DFT results

Within GGA-PBE, a (110) slab of zinc-blende SnGe (6.6 Å film, hydrogen-capped) is found to have a computed energy band gap of 0.9 eV.
A (10-10) slab of wurtzite CdTe [P63mc] (11.9 Å film) was studied in HSE06@PBE, where its computed energy band gap equals 2.0 eV. In experiments on CdTe (P63mc), the band gap is 1.47 eV (film, UV-Vis absorption).
Within HSE06@PBE, HgSO4 [Pmn21] is found to have a computed energy band gap of 3.2 eV. Experiment gives HgSO4 (Pmn21) a band gap of 4.13 eV (298 K, UV-Vis-NIR transmittance).
Within rVV10, a sheet of TiS2 [P63/mmc] (3 layers) (remark: doubtful: the gap is so narrow that the bands may be crossed or inverted) is found to have a computed energy band gap of 0.1 eV. As measured, TiS2 (P-3m1) has a band gap of 1.0 eV (film, 1 layer, ARPES).
Within HSE06@PBE, BaZrS3 [P3m1] is found to have a computed energy band gap of 2.3 eV. Experimentally, BaZrS3 (Pnma) has a band gap of 1.94 eV (powder).
Within GGA-PBE, AlIn3As4 [P-43m] (remark: doubtful: the gap is so narrow that the bands may be crossed or inverted) is found to have a computed energy band gap of 0.0 eV.
Within HSE06@PBE, a (10-10) slab of wurtzite MgTe (11.9 Å film) is found to have a computed energy band gap of 3.3 eV. When bulk MgTe (β, wurtzite, P63mc) is measured, the band gap is 3.49 eV (direct).
A (10-10) slab of Sc2InGaO6 [P-3m1] (11.7 Å film) was studied in GGA-PBEsol, where its computed energy band gap equals 2.0 eV.
Within HSEsol, the (11-20) surface of InGaAlAs3 [P3m1] (10.3 Å film) is found to have a computed energy band gap of 1.4 eV.
A thin (101)-oriented layer of NiFe (about 10 Å thick ({111} on the underlying cubic axes), with Mn for the outermost Fe) was studied in r²SCAN, where its computed energy band gap equals 0.0 eV.
A (110) slab of gray tin (Sn) (11.6 Å film, hydrogen-capped) was studied in GGA-PBEsol, where its computed energy band gap equals 0.3 eV. In experiments on bulk Sn (α, Fd-3m), the band gap is 0.0 eV (0 K).
The (110) surface of In4AlN5 [C2/m] (12.1 Å film) was studied in PBE+D3(BJ), where its computed energy band gap equals 0.0 eV.
A (0001) slab of 4H-Ge (13.3 Å film, hydrogen-capped) was studied in LAK, where its computed energy band gap equals 0.7 eV.
A (100) slab of PtPdSi [I-4m2] (8.1 Å film) was studied in r²SCAN, where its computed energy band gap equals 0.0 eV.
rock-salt LuS [Fm-3m] was studied in PBEsol+D3(BJ), where its computed energy band gap equals 0.0 eV.
A 2D sheet of Ge2Sb4SeTe7 [Cm] (1 layer) was studied in HSE06@PBE, where its computed energy band gap equals 0.6 eV.
Within GGA-PBE, a (11-20) slab of PtAu [P-6m2] (9.7 Å film) is found to have a computed energy band gap of 0.0 eV. Measurements on bulk Au0.5Pt0.5 (alloy) find a band gap of 0 eV (metallic, no gap).
Within PBEsol0, Si7Ge [P-43m] is found to have a computed energy band gap of 1.8 eV.
A (110) slab of InP (16.6 Å film) was studied in PBEsol+D3(BJ), where its computed energy band gap equals 1.0 eV. When bulk InP (cubic (-43m), F-43m) is measured, the band gap is 1.35 eV.
Within revPBE, In3AsP2 [P4mm] is found to have a computed energy band gap of 0.0 eV.
Within HSE06@PBE, a (001) slab of rock-salt AgCl (8.2 Å film) is found to have a computed energy band gap of 2.6 eV. When bulk AgCl (Fm-3m) is measured, the band gap is 3.2 eV (indirect).
Within r2SCAN+D3(BJ), a (10-11) slab of ilmenite LiNbO3 (17.3 Å film) is found to have a computed energy band gap of 4.2 eV. In experiments on bulk LiNbO3 (R3c), the optical gap is 3.8 eV (single crystal, onset of fundamental absorption, approximate).
A (100) slab of Zr3Ga2 [P4/mbm] (3.6 Å film) was studied in r²SCAN, where its computed energy band gap equals 0.0 eV.
NbPO5 [P4/nmm] was studied in r²SCAN, where its computed energy band gap equals 3.7 eV.